RbSn (I41/acd): calculated and measured properties

### Volume
| source | value | notes |
|---|---|---|
| r2SCAN | 42.38 Å³/atom | calculated |
| HSE06 | 42.83 Å³/atom | calculated |
| measured | 41.50 Å³/atom | 295 K, diffraction |